First-principles data

Crystal; Symmetry; Case; Functional; Remark; Result
ZnHfN2; Pna2_1; -; HSE06; -; calculated energy gap 3.70 eV
V2Ga; P4/nmm; -; r2SCAN; -; E_f -0.10 eV/atom
TiTaB2; Cmcm; -; r2SCAN; -; "shear modulus μ 219 GPa; Young's modulus E 513 GPa"
epsilon-titanium monoxide; -; (10-11) surface plane; r2SCAN; -; surface energy per unit area 1.73 J/m²
Cs6Pb5GaBr18; P-1; (111) surface plane; r2SCAN+rVV10; may be polar; surface energy per unit area 0.29 J/m²
CaMn2As2; P-3m1; (10-11) surface; r2SCAN; -; surface energy per unit area 0.62 J/m²
ScRhTe; F-43m; (110) surface plane; r2SCAN+rVV10; -; ionisation energy 3.64 eV
La2BeAl2O7; P-42_1m; -; r2SCAN; -; E_f -3.42 eV/atom
rynersonite (calcium metatantalate); -; ion: Mn2+; a hybrid's calculation of manganese's light (HSE06 ΔSCF on r2SCAN+U's structure, scaled to measurement); -; luminescence energy of divalent manganese 2.32 eV
Co3IrGe6Te2; P1; -; r2SCAN; -; E_f -0.08 eV/atom
Sc2Ti5O13; Cmcm; -; r2SCAN; -; "shear modulus μ 68 GPa; Young's modulus E 183 GPa"
Zr6In2C5; R-3m; -; r2SCAN; -; "D_calc 6.83 g/cc; ΔE vs. competing phases 30 meV/atom; cohesive energy of the solid 6.78 eV/atom; electronic DOS g(EF) 0.33 per eV per atom"
Sr2La3Ge3; P6_3/mcm; (11-22) surface plane; r2SCAN; -; electron work function 2.93 eV
half-Heusler LiMgSb; -; -; HSE06; -; "calculated minimum direct energy gap 2.51 eV; calculated electronic band gap Eg with SOC included 1.44 eV"
Bi2IrO6; P4_2/mnm; -; r2SCAN; -; "max. atomic moment 0.60 μ_B; magnetisation μ0M 0.00 T; magnitude of the spin polarisation of the Fermi-level density of states 0.00 %; lowest energy among non-FM spin configurations, referenced to FM -20 meV per magnetic atom"
Ba3Sc4O9; R-3; -; r2SCAN; -; E_f -3.52 eV/atom
Na2Pb2(SO4)3; I2_13; -; HSE06; -; calculated energy gap 5.98 eV
magnesium germanium phosphide; Pna2_1; -; r2SCAN; -; mean atomic volume 22.1 Å^3/atom
LiCu3ZnSi2S7; Cc; -; HSE06; -; "calculated minimum direct energy gap 1.74 eV; D_calc 3.50 g/cc; ΔE vs. competing phases 23 meV/atom"
TiVRe10N6; R3m; -; r2SCAN; -; "shear modulus μ 228 GPa; Young's modulus E 575 GPa"
MnRu2Ga3; P-3m1; -; r2SCAN; -; magnetization M 0.55 μ_B/atom
Ti3VO6; R-3; (10-17) surface; r2SCAN; -; surface energy per unit area 1.45 J/m²
NaIr5Zn2Al2As; P4/nmm; -; r2SCAN; -; "shear modulus μ 66 GPa; Young's modulus E 168 GPa"
PbS; R-3m; -; rev-vdW-DF2, with faces that a learned potential relaxed and DFT didn't; -; nanoparticle formation energy ΔEf at a size of 5 nm, using slab models relaxed only with a machine-learned interatomic potential -0.468 eV/atom